compound; symmetry; functional; r²SCAN linear thermal expansion coefficient αc at 300 K [10⁻⁶/K]; experiment
Al2SiO5; Pmmn; r²SCAN, quasi-harmonic to first order; 5.6; Al2SiO5 (Pnma): linear thermal expansion coefficient 2.1 10⁻⁶/K (single crystal, along c, 298 to 1273 K, single-crystal XRD of Winter and Ghose)
TaNb3Be4B4; P-6m2, hexagonal; r²SCAN, quasi-harmonic to first order; 6.2; -
Ruddlesden-Popper Ba2ZrO4; I4/mmm; r²SCAN, quasi-harmonic to first order; 11.8; -
Sc2BiTe; P6_3/mmc, hexagonal; r²SCAN, quasi-harmonic to first order; 13.9; -